α-quartz silica in P3_221, (H_i + Ge_Si) complex, charge -1, atom: O with 1 H at 0.98 Å and 1 Si at 1.59 Å, 1.0 Å from the defect by r2SCAN ΔSCF (remark: such values missed their lab check) → change in oxygen 1s binding energy from its perfect-crystal value -1.72 eV, O 1s initial-state CLS vs. defect-free bulk -1.83 eV, screening contribution to the O 1s binding-energy shift with respect to the pristine crystal 0.11 eV
isolated neutral Se–Ru atom pair, lowest potential curve found, separated-atom asymptote set to zero by scalar-relativistic ωB97M-V (remark: not checked against measurements) → V(r = 0.7 Å) 698.5 eV, V(r = 0.8 Å) 430.9 eV, V(r = 0.9 Å) 271.7 eV, V(r = 1 Å) 171.2 eV, V(r = 1.1 Å) 106.6 eV, V(r = 1.2 Å) 65.83 eV
gaseous TeFCl by PBE0-D3(BJ) → d_Te-F (central atom-ligand bond) 1.899 Å, d_Te-Cl (central atom-ligand bond) 2.306 Å, intrinsic atomic orbital charge on the central Te 0.84 e, QTAIM charge on the central Te 1.11 e
a-SiO_x with x = 1.75 (simulation cell: Si40O70), reaction Si-O + H2O → Si-OH + H-O of one molecule with one Si-O bond, site selected as typical, Si–O distance 1.63 Å, first shell of 4 O for the attacked Si and 2 Si for the leaving O, Si–O–Si = 139° by transition-state theory on r2SCAN+rVV10 (remark: not checked against measurements; the glass is a bond-switching model; the highest of 2 saddles; rough, as the saddle's unstable mode wasn't resolved; a higher saddle may lie on the way; no tunnelling or back reaction) → log10 of the frequency factor in s⁻¹ at 25 °C, zero-point term included 11.5, log10 of the first-order rate constant in s⁻¹ at 400 °C for a molecule adjacent to the bond -4.3, log10 of the rate in s⁻¹, normalized per bond, at the equilibrium gas loading for 1 bar and 400 °C -6.9, log10 of the frequency factor in s⁻¹ at 400 °C, zero-point term included 11.3, log10 of the first-order rate constant in s⁻¹ at 900 °C for a molecule adjacent to the bond 2.3, log10 of the rate in s⁻¹, normalized per bond, at the equilibrium gas loading for 1 bar and 900 °C -1.8
amorphous In-Ga-Zn oxide (In:Ga:Zn = 1:4:1), H atom (neighbours Ga at 1.67 Å (which has 4 O), Ga at 1.90 Å (4 O); nearest O at 2.42 and 2.44 Å) at an O vacancy holding one H (charge -1; as H on metal; the missing O was bonded to 3 Ga; nearest metals Ga at 1.8 Å, Ga at 2.0 Å, Ga at 2.3 Å, In at 2.8 Å and Ga at 2.9 Å) by HSE06 on r2SCAN geometries (remark: such values missed their lab check, which had only other elements; a learned potential made the glass; metals trap two of the electrons, and in HSE06 such forms are almost never as stable as charge +1; includes a lasting rearrangement of the glass) → ²H quadrupolar coupling constant (C_Q) 0.079 MHz, asymmetry parameter η of the electric field gradient tensor 0.12
gas-phase reaction MoOF → MoO + F by a collision-limit estimate on PBE0-D3(BJ) with Lindemann falloff (remark: not checked against measurements) → log10 of the upper-bound rate coefficient in s⁻¹ (300 °C, 100 Pa N2 buffer gas) -41.9
surface reaction CH4_ads → CH3_ads + H_ads on single-crystal Ru(10-15) by rev-vdW-DF2 (remark: not checked against measurements) → ΔE_rxn (species adsorbed separately) -0.51 eV
polar orthorhombic (Pca21) ZrO2 with Y on 6.25% of the cation sites and compensating vacancies on 1.56% of the O sites, with the dopants filling adjacent cation planes in turn, normal to the polar phase's c axis, stress-free, Zr30Y2O63 cell, uniform polarization reversal with oxygen crossing the cation planes, through Pbcm by r²SCAN (remark: the same calculation in r2SCAN+rVV10 missed its lab check; real films switch at far lower fields) → ideal coercive field from the steepest point of the switching energy profile, forward 15.4 MV/cm, intrinsic coercive field from the maximum slope of the switching path, backward 15.4 MV/cm
scission of surface-bound CF3C(O)2CHC(O)CF(O)O into surface-bound CF3C(O)2CHCO and OCFO on Cu(111) by harmonic transition-state theory on rev-vdW-DF2 (remark: this method missed its lab check on barriers) → log10(k1/s⁻¹), forward step, T = 200 °C 8.1, log10(k1/s⁻¹), forward step, T = 300 °C 9.1, log10(k1/s⁻¹), forward step, T = 400 °C 9.8, log10 of the site-normalized backward rate constant in s⁻¹ at unit coverages, 300 °C -2.7
Sc2Rh5GaB2 in P4/mbm by r²SCAN → lattice parameter a 9.257 Å, c-axis length 3.059 Å; vs expt.: a = 9.253, c = 3.05 Å (diffraction)
AlN(0001) with θ(NH2) = 0.75 and θ(NH3) = 0.25 per top-layer Al atom, reaction NH2* + EtOH → OEt* + NH3 (EtOH = ethanol), 1.00 nm² supercell, gas pressure 10 Pa by transition-state theory on r2SCAN+rVV10 (remark: this method missed its lab check on sticking probabilities; an unconfirmed saddle; the polar slab has an unscreened field; with estimated vibrations) → lg(r_net / s⁻¹) per site, competing pathways excluded, T = 150 °C -30.4, lg(r_net / s⁻¹) per site, competing pathways excluded, T = 250 °C -24.8, lg(r_net / s⁻¹) per site, competing pathways excluded, T = 350 °C -21.0, lg(r_net / s⁻¹) per site, competing pathways excluded, T = 450 °C -18.2
clean W(110), reaction Hf(NEtMe)4 → C12H31HfN4* + H* (by C-H scission; Hf(NEtMe)4 = tetrakis(ethylmethylamido)hafnium) at a full inhibitor layer of aniline (bound by aniline → C6H6N* + ½ H2; 2.0 per nm²), 1.48 nm² supercell, gas pressure 10 Pa by transition-state theory on optB88-vdW//r2SCAN+rVV10 (remark: not checked against measurements; an unconfirmed saddle; assumes that the H is carried off; with estimated vibrations) → lg(r_net / s⁻¹) per site, competing pathways excluded, T = 150 °C 2.7, lg(r_net / s⁻¹) per site, competing pathways excluded, T = 250 °C 0.8, lg(r_net / s⁻¹) per site, competing pathways excluded, T = 350 °C -0.5
skutterudite BaRu4Sb12, cell and coordinates from the r²SCAN meta-GGA by HSE06 → Fermi velocity averaged over the Fermi surface 3.71 ×10⁵ m/s
vacuum-separated ZrO2 (111) slab containing 10 cation planes and constructed from the non-centrosymmetric orthorhombic structure (space group Pca2_1), spontaneous polarization along c, positive termination takes up 1 OH⁻ and negative termination 1 H⁺, both per 46 Å² by r2SCAN+rVV10 (remark: not checked against measurements) → cation layer 7 effective coordination number (layers numbered from the +P face) 6.8, cation layer 8 effective coordination number (layers numbered from the +P face) 6.8, cation layer 9 effective coordination number (layers numbered from the +P face) 6.7, cation layer 10 effective coordination number (layers numbered from the +P face) 5.8
gaseous W(CO)4 by ωB97M-V//PBE0-D3(BJ) → spin multiplicity of the lowest-energy spin state 1
atomic F adsorbed on Si-terminated tetragonal MoSi2(112) precovered with 14.5 F per nm², 1.24 nm² surface supercell by rev-vdW-DF2 (remark: the surface itself rearranges; the layer has a lower arrangement that the search missed; may include a further rebuilding of the surface) → net atoms-in-molecules (AIM) charge of the adsorbate -0.89 e, Δφ on adsorption -0.17 eV, maximum harmonic vibrational wavenumber of the adsorbate 432 cm-1
amorphous Al2O3 with 7.2 F per nm², C atom (in CH3; bonded to 3 H, and to Al of the surface) of reacted InMe3 (split into C2H6In (on F) and CH3 (on Al)), coverage 0.90 per nm² by r2SCAN ΔSCF on r2SCAN+rVV10 geometries (remark: not checked against measurements; one small patch, and a learned potential made the glass; the surface is metastable, as it has a lower form; other products may be lower) → C 1s core-level shift relative to C bonded to 3 H and In in gas-phase InMe3 0.98 eV, initial-state part of the C 1s shift (relative to C bonded to 3 H and In in gaseous InMe3) 1.21 eV, final-state (screening) part of the C 1s shift (relative to C bonded to 3 H and In in gaseous InMe3) -0.23 eV
a-InGaZnO (In:Ga:Zn = 2:1:1), In atom (neighbours O at 2.06, 2.08, 2.11 and 2.32 Å; H at 1.85 Å; nearest metal Ga at 3.14 Å; 1.84 Å from the defect) at an O vacancy holding one H (charge -1; as H on metal; the missing O was bonded to 4 In; nearest metals In at 1.9 Å, In at 2.4 Å, In at 2.7 Å, In at 2.9 Å and In at 3.5 Å) by LAK ΔSCF on r2SCAN geometries (remark: not checked against measurements; a learned potential made the glass; it may ionize in a larger cell; metals trap two of the electrons, and in HSE06 such forms are almost never as stable as charge +1; without the cell's charged background, about 0.2 eV higher per unit of positive charge) → In 3d core-level binding energy shift relative to the In average in the defect-free film 0.15 eV
zinc-blende aluminum arsenide in F-43m, Pb_Al defect by DD-RSH-CAM (remark: a lower state may be missing; this method missed its lab check on levels) → spectral width of the emission at room temperature (h⁺ capture, initial q = 0) 0.26 eV
amorphous In-Ga-Zn oxide (In:Ga:Zn = 1:3:6), O atom (bonded to 1 In and 2 Zn; 3.65 Å from the defect) at an O vacancy (charge +2; the missing O was bonded to 2 In, 1 Ga and 1 Zn; nearest metals In at 2.0 Å, Zn at 2.2 Å, Ga at 2.3 Å, In at 2.7 Å and Zn at 3.3 Å) by r²SCAN (remark: not checked against measurements; a learned potential made the glass; includes a lasting rearrangement of the glass; without the cell's charged background, about 0.2 eV higher per unit of positive charge; with the core hole its sign may differ) → initial-state O 1s core-level binding energy shift relative to the O average in the defect-free film -0.46 eV, initial-state ΔBE(O 1s) vs. the same atom without the defect -0.02 eV
CHOH on Ir(111) with 7.8 preadsorbed CH per nm², 1.03 nm² surface supercell by r2SCAN+rVV10//rev-vdW-DF2 (remark: the same calculation in rev-vdW-DF2 missed its lab check on clean surfaces) → formation energy relative to CH4(g), H2O(g) and H2(g) 1.32 eV, shift in adsorption energy vs. the clean surface (positive if weaker) 0.36 eV
monoclinic hafnium oxide in P2_1/c, Al_Hf defect by HSE06 (remark: not checked against measurements) → highest stable charge state 1 e, lowest stable net charge -1 e
a-Si3N4 with 4.3 NH2/nm² and 4.3 NH/nm², reaction [C4H10O3Si]H* + MoO2Cl2 → [C4H10O3Si]MoO2Cl* + HCl at a full inhibitor layer of butyltrihydroxysilane (bound by Si(nBu)(OH)3 + NH2* → SiC4H11O3* + NH3; 3.4 per nm²), 1.16 nm² supercell, gas pressure 10 Pa by transition-state theory on rev-vdW-DF2//r2SCAN+rVV10 (remark: not checked against measurements; an unconfirmed saddle; its edge-sharing tetrahedra may be unusually reactive; one patch of a glass that a learned potential made; the separated products may be too high; the slab has a lower form; with estimated vibrations) → lg(r_net / s⁻¹) per site, competing pathways excluded, T = 250 °C -3.2, lg(r_net / s⁻¹) per site, competing pathways excluded, T = 400 °C -2.7, lg(r_net / s⁻¹) per site, competing pathways excluded, T = 550 °C -2.3
amorphous InGaZnO4 of low density (5.24 g/cm³), Zn atom (neighbours O at 1.86, 1.91, 2.02 and 2.24 Å; nearest metal Zn at 2.73 Å; 2.26 Å from the defect) at an O vacancy (charge +1; the missing O was bonded to 2 In and 2 Zn; nearest metals In at 1.8 Å, In at 2.1 Å, Zn at 2.2 Å, Zn at 2.3 Å and Ga at 3.4 Å) by r²SCAN (remark: not checked against measurements; a learned potential made the glass; the isotropic part lacks core polarization; this form is never the stable one in HSE06) → ⁶⁷Zn isotropic hyperfine parameter A_iso -7.9 MHz, zinc-67 principal hyperfine parameter A of smallest magnitude -5.6 MHz, zinc-67 principal hyperfine parameter A of intermediate magnitude -7.2 MHz, largest-magnitude principal value of the ⁶⁷Zn hyperfine tensor -10.8 MHz
CsCl-type AgLa, cell and coordinates from the r²SCAN meta-GGA by HSE06 + Boltzmann transport with a constant mean free path (remark: the same calculation in r2SCAN missed its lab check; the lattice has imaginary phonons at 295 K in one or more functionals) → apparent carrier concentration from the magnitude of the mean Hall coefficient at 295 K 3.68 ×10²² cm⁻³, Hall mobility at 295 K divided by the mean free path in nm 1.35 cm² V⁻¹ s⁻¹
HfO2:In,Nb (3.12 and 3.12 cat%, respectively) in the monoclinic P21/c phase, relaxed lattice parameters and positions (zero stress), one Hf30InNbO64 SQS, no configurational averaging by r²SCAN (remark: not checked against measurements) → calculated band gap (counting any defect levels) 3.40 eV
chlorine-passivated (2×1) reconstruction of the germanium (001) surface, outside the reaction site, reaction H* + H* → H2(g) (recombinative desorption) at the two atoms of one dimer (Ge-H and Ge-H), surface cell area 2.56 nm² by r2SCAN+rVV10 (remark: this method missed its lab check on barriers) → barrier height 2.15 eV, reverse reaction barrier relative to the adsorbed product state 0.85 eV
gas-phase reaction SiMe3(NiPr2) → SiMe3(NHiPr) + propene by ωB97M-V//PBE0-D3(BJ) (remark: not checked against measurements) → HTS − H_reactants at 298 K, single step 279.2 kJ/mol, one-step free-energy barrier, ΔG‡, at T = 298 K and p = 1 bar 281 kJ/mol, one-step free-energy barrier, ΔG‡, at T = 500 K and p = 1 bar 281 kJ/mol, one-step free-energy barrier, ΔG‡, at T = 700 K and p = 1 bar 282 kJ/mol
amorphous Ga-Zn oxide (Ga:Zn = 1:2), Zn atom (bonded to 4 O; 2.94 Å from the defect) at an O vacancy holding two H (charge +2; as one H on metal and a hydroxyl; the missing O was bonded to 1 Ga and 3 Zn; nearest metals Ga at 1.9 Å, Zn at 1.9 Å, Zn at 2.1 Å, Zn at 2.8 Å and Zn at 3.3 Å) by r²SCAN (remark: not checked against measurements; a learned potential made the glass; without the cell's charged background, about 0.2 eV higher per unit of positive charge; with the core hole its sign may differ) → initial-state Zn 1s core-level binding energy shift relative to the Zn average in the defect-free film -0.05 eV, initial-state ΔBE(Zn 1s) vs. the same atom without the defect -0.01 eV
reaction 5/2 Mo3Si(s) + Si2H6(g) → 3/2 Mo5Si3(s) + 3 H2(g) by RPBE//rev-vdW-DF2 (remark: not checked against measurements) → ΔE_elec of reaction -1.63 eV, Gibbs free energy change at 200 °C for gaseous reactants and products each at 1 bar -2.65 eV, Gibbs free energy change at 300 °C for gaseous reactants and products each at 1 bar -2.83 eV, Gibbs free energy change at 400 °C for gaseous reactants and products each at 1 bar -3.03 eV
the gas-phase dissociative ionization e⁻ + WFCl3 → WCl3⁺ + F + 2 e⁻ by PBE0-D3(BJ)//ωB97X-D3(BJ) (remark: not checked against measurements; a ground state's spin is unsure) → thermochemical reaction threshold ΔE(0 K) 13.21 eV
a shorted capacitor of polar (Pca21) Hf0.5Zr0.5O2 (001) between W(110) electrodes, 8 cation planes thick, ordered alloy, bcc W strained to fit the film, abrupt single-domain model, polarization counted from cubic fluorite, with 1/2 O added and 1/2 H added for each outermost cation at its top interface, polarized toward the top interface by PBEsol on r2SCAN+rVV10 geometries (remark: not checked against measurements; includes any change in the interface's reconstruction) → energy change from the stoichiometric interface (relative to O2 and H2 at 0 K, uncorrected) -4.31 eV per OH added